Simulation summary

At the r2SCAN level, CsRb2Ir3S6 in Cm (+2% biaxial strain in the (001) plane) shows a calculated band gap of 1.51 eV. According to r2SCAN+D3(BJ), TaV3S4Se4 in P3m1 has a calculated band gap of 0.00 eV. According to PBEsol, HfAg3NaS4 in P-43m ([001], [110] shear strain component = +2.25%) has a calculated band gap of 1.30 eV. At the M11-L level, 1T-hafnium(IV) selenide (+2% strain along the [0001] axis, no transverse cell relaxation) shows a calculated band gap of 1.08 eV. Measurements on unstrained HfSe2 (1T octahedral layered, P-3m1) find a band gap of 1.13 eV. According to HSE06, GaCd2LiS4 in I-42m has a calculated band gap of 3.07 eV. According to HSE06, delafossite ScCuO2 in R-3m (-3.6% uniaxial strain along [0001]) has a calculated band gap of 3.58 eV. In the lab, unstrained ScCuO2 (3-layer polytype, R-3m) shows an optical gap of 3.88 eV (powder, UV-vis absorption spectra). According to TASK, InScK2O4 in P2/m has a calculated band gap of 4.82 eV. At the HSE06 level, TlCs4Br5 in I4 shows a calculated band gap of 4.85 eV. At the HSE06 level, dilithium sulfide in Pnma ((100)-plane biaxial strain: -1%) shows a calculated band gap of 4.91 eV. At the HSE06 level, LuSi2NbO8 in I-4 shows a calculated band gap of 4.27 eV. At the mBJ level, ordered CuInS1.5Te0.5 in C2 ([100], [010] shear strain component = +1.2%) shows a calculated band gap of 0.63 eV. At the PBEsol+DMFT level, SnPdS2 in R-3m shows a calculated band gap of 0.00 eV. At the LDA level, AgTiF6 in P-1 ((001)-plane biaxial strain: +1.5%) (remark: doubtful: the gap is so narrow that the bands may be crossed or inverted) shows a calculated band gap of 0.03 eV. According to M06, magnesium boronitride in P4/mmm has a calculated band gap of 2.41 eV. According to HISS, macedonite (lead(II) titanate) ((100)-plane biaxial strain: +1%) has a calculated band gap of 3.67 eV. At the r2SCAN level, NiSrP in P-6m2 shows a calculated band gap of 0.00 eV. According to HSE06, AgCo4Sn in F-43m has a calculated band gap of 0.00 eV. At the sX-LDA level, ordered Ga0.5Al1.5NP in P3m1 shows a calculated band gap of 0.00 eV. According to HSE06, CuGeP2 in I-42d ((001)-plane biaxial strain: -1%) has a calculated band gap of 0.00 eV. At the TASK level, InGaZnO4 in R3m (+1.5% uniaxial strain along [1-100], other dimensions held) shows a calculated band gap of 2.63 eV. In experiments on unstrained InGaZnO4 (R-3m), the band gap is 3.5 eV (single crystal). According to PBEsol, Co7Ge in Fm-3m has a calculated band gap of 0.00 eV. At the HSE06 level, ScTiSnN in P63mc shows a calculated band gap of 0.00 eV. At the TM level, Sn2InAg in P4/mmm ([100], [001] shear strain component = +6.75%) shows a calculated band gap of 0.00 eV. At the r2SCANh level, GaAuS2 in R-3m shows a calculated band gap of 1.55 eV. At the rSCAN level, AlHfSr2O6 in Fm-3m shows a calculated band gap of 0.00 eV. At the r2SCAN+rVV10+SOC level, PbInI2Br in Cm (cell parameters taken from InSnI2Br) shows a calculated band gap of 1.24 eV. According to r2SCAN, InZrLu2O in P4/mmm (cell parameters taken from Y2ZrInO) has a calculated band gap of 0.00 eV. At the PBEsol level, magnesium monosulfide in I-4m2 (cell parameters taken from MnS) shows a calculated band gap of 3.38 eV. At the LDA level, BeMgSi2As4 in I-4 shows a calculated band gap of 1.16 eV. At the DD-RSH-CAM+SOC level, KBrF in I4/mmm shows a calculated band gap of 5.33 eV. According to revM11, AsSeCl in P3m1 ((0001)-plane biaxial strain: +3%) has a calculated band gap of 5.75 eV. According to PBEsol, AuRbCsF6 in Cm has a calculated band gap of 0.00 eV.